DFT results

L10 TiGa (space group P4/mmm) was studied in anisotropic Eliashberg theory in PBEsol, where its superconducting temperature by anisotropic Eliashberg theory equals 0.5 K.
Within r²SCAN, BaHg2F6 (space group I4/mmm, no. 139) is found to have a volume of 16 Å³/atom.
Li8Pb5 (space group I4/mmm) was studied in r²SCAN, where its magnetic moment equals 0.0 μB/atom.
GaNS2Cl6 (space group Imm2) was studied in r2SCAN+D4, where its volume equals 31 Å³/atom.
NaSr3SbO6 (space group R-3c, no. 167) was studied in r²SCAN, where its static dielectric constant equals 12.
Within HSE, BaCl2 (space group P4/nmm, no. 129) is found to have a calculated band gap of 5.7 eV.
tetragonal AgTaO3 was studied in HSE, where its calculated band gap equals 3.2 eV.
La2CBr (space group P-3m1, no. 164) was studied in r²SCAN, where its spin polarisation of the current, negative for the minority spin equals 8 %, its lowest plasma frequency of any direction equals 1.57 eV, its highest plasma frequency of any direction equals 2.63 eV, its resistivity times mean free path equals 38.6 10⁻¹⁶ Ω m², its resistivity times mean free path, along the best axis equals 32.0 10⁻¹⁶ Ω m² and its resistivity times mean free path, along the worst axis equals 66.1 10⁻¹⁶ Ω m².
cubic CsClO4 (space group F-43m, no. 216) was studied in HSE, where its calculated band gap equals 7.4 eV.
matlockite-type SrBrF (space group P4/nmm, no. 129) was studied in r²SCAN, where its magnetic moment equals 0.0 μB/atom.
Within r2SCAN, of the electrons alone, r-BN (space group R3m, no. 160) is found to have a birefringence of 0.489 and a refractive index of 1.963. Experimentally, BN (hexagonal layered (hBN), P63/mmc) has a size of the birefringence of 0.9 (single crystal, at 250 nm, optically negative, imaging spectroscopic ellipsometry). Experimentally, BN (zinc blende, F-43m) has a refractive index of 2.1 (300 K, infrared).
Within r2SCAN+rVV10, K2CaH4 (space group I4/mmm, no. 139) is found to have a formation energy of -0.4 eV/atom.
Th2Si (space group I4/mcm, no. 140) was studied in r²SCAN, where its magnetic moment equals 0.0 μB/atom.
Within GGA-PBEsol, PbCdS2 (space group R-3m) is found to have a density of 7.07 g/cm³.
Within HSE, CdSnP2 (space group Pna21, no. 33) is found to have a calculated least direct gap of 1.26 eV. In the lab, CdSnP2 (chalcopyrite, I-42d) shows a band gap of 1.17 eV (298 K, direct).
Y(NH2)3 (space group P63/m) was studied in r2SCAN+D3, where its calculated band gap equals 3.2 eV.